Formula, Symmetry, Case, Method, Remark, Result, observed
tetragonal ordered Zn₀.₂Hg₀.₈Se₀.₄Te₀.₆, I4̄m2, (001) plane strained biaxially by -1%, r2SCAN, -, volume 31.5 Å³ per atom, -
scheelite strontium tungstate, -, "under biaxial strain of -3.6% in the (110) plane, other dimensions fixed", HSE06, -, "theoretical smallest direct gap 6.018 eV; mean in-plane stress, positive in tension -6.978 GPa", -
rhombohedral Cr₂Ti₂HfN₅, R3m, (101̄0) plane strained biaxially by -2.4%, PBEsol, -, "density of states within about 0.2 eV of the Fermi level 0.349 states/eV per atom; spin polarisation near the Fermi level -13.60 %; largest spin moment on one atom 1.817 μB; energy relative to the unstrained cell 18.47 meV/atom; mean in-plane stress, positive in tension -13.51 GPa", -
cubic Fe₃Ge, Pm3̄m, -, PBEsol, -, volume 11.5 Å³ per atom, Fe3Ge (P63/mmc): volume 12.21 Å³/atom (diffraction)
hexagonal VNbLi₂Se₄, P6̄m2, -, PBEsol+SOC, -, hole mass (harmonic mean over directions) 0.974 m_e, -
Cd2Zn3STe4, R3m, -, MACE-MPA-0 (machine-learned potential), -, bulk modulus 41 GPa, -
trigonal CsScTe₂O₈, P3̄m1, -, PBEsol, -, mean electron effective mass 0.56 electron masses, -
triclinic Ga₂CoSSe₃, P1, -, TASK, not the ground state, net magnetic moment 0.43 μB per atom, -